Calculated properties

When Bi4PtNi3La4 (P-43m) is calculated with HSE06 (remark: doubtful: it includes the strain energy of another functional's geometry), the ΔH_mix relative to LaNiBi (F-43m) and LaPtBi (F-43m) is 8.883 meV/atom. When ordered LaTa0.5Nb1.5Au2 (C222) (cell parameters taken from La2TaNb3Ir4) is calculated with PBEsol (remark: without LO-TO splitting), the highest optical phonon frequency at Γ is 253 1/cm. We ran WC on AgPdLuMg (F-43m) and found that its density of states N(E) averaged over approximately E_F ± 0.2 eV is 0.596 states/eV per atom and its average Fermi velocity is 6.746 10⁵ m/s. When In4NSbAs2 (Pmm2) is calculated with PBEsol, the V/N is 25.6 A^3/atom. When ordered Ga0.5Al0.5As (P2_1/m) is calculated with r2SCAN, the calculated band gap is 0.54 eV. We ran TPSS on PbO (Imm2) and found that its V/N is 19.5 A^3/atom. When PbO (P4/nmm) is measured, the volume is 19.67 Å³/atom (182 K, diffraction). When Mo2W (Fmmm) is calculated with vdW-DF2 (remark: without LO-TO splitting), the highest optical phonon frequency at Γ is 219 1/cm. We ran OFR2 on SrAl (Cmcm) and found that its calculated band gap is 0.00 eV. We ran PBEsol on Al6NbTi (Cmmm) and found that its V/N is 15.6 A^3/atom. When ordered ZnS0.25Se0.5Te0.25 (R3m) is calculated with r2SCAN, the E_form is -0.47 eV atom⁻¹. When ordered SrHf0.5Zr0.5O3 (I4/m) is calculated with r2SCAN, the V/N is 13.8 A^3/atom. We ran PET-OMat-S (machine-learned potential) on Mo5Nb2Ta (I4/mmm) and found that its elastic constant C44 is 59.76 GPa, its Poisson's ratio (Hill) is 0.347, its longitudinal sound speed in the polycrystalline material is 5.553 km/s, its polycrystalline transverse sound velocity is 2.689 km/s and its θ_D^el is 352.5 K. We ran BLYP on AlMgIr2 (P4/mmm) and found that its calculated band gap is 0.00 eV. We ran PBEsol on Ag4CuAl5 (P-6m2) and found that its V/N is 15.6 A^3/atom. We ran PET-MAD-S 1.6 (machine-learned potential) on AuPtTi (P4/nmm) (remark: without LO-TO splitting) and found that its highest optical phonon frequency at Γ is 255 1/cm. When 4H-SnS2 is calculated with rVV10, the length of lattice vector a is 3.740 Å, the lattice parameter c is 11.72 Å, the ρ is 4.278 g/cm^3 and the average nearest-neighbour interatomic distance is 2.623 Å. In experiments on it, a = 3.65, c = 11.8 Å (berndtite-4H). In experiments on SnS2 (P-3m1), the density is 4.3 g/cm³. We ran PBEsol on WTaSi2C4 (P3m1) and found that its frequency of the lowest Γ-point optical mode (negative values denote imaginary frequencies) is 70.08 1/cm. When BaSr2LaO4 (Cm) is calculated with MACE-MPA-0 (machine-learned potential), the bulk modulus B is 68 GPa. When TaLaCa2O6 (C2/m) is calculated with r2SCAN, the hole effective mass (harmonic mean over directions) is 2.346 m_0. We ran optB88-vdW on NbN (Pm-3m) (on the lattice of NbO) (remark: without LO-TO splitting) and found that its highest optical phonon frequency at Γ is 515 1/cm. When KSeO2F (P2_1/m) is calculated with PBEsol (remark: without LO-TO splitting), the highest optical phonon frequency at Γ is 880 1/cm. We ran N12 on Cd4S3Te (Cm) and found that its θ_D^el is 203.6 K. When ordered Hf0.5Ti0.5SiO4 (C222) (-0.75% [010] uniaxial strain) is calculated with r2SCAN, the longest Hf–X distance (X = first-shell neighbor) is 2.109 Å and the average transverse strain is 0.240 %. We ran LDA on Ga4Mn (Im-3m) (at 4 GPa) and found that its density of states N(E) averaged over approximately E_F ± 0.4 eV is 0.495 states/eV per atom and its maximum local spin moment is 0.632 μB. In experiments on Ga4Mn (cubic PtHg4 type, Im-3m) at ambient pressure, the ordered moment is 0.8 μB (for Mn, 1.5 K, neutron powder diffraction).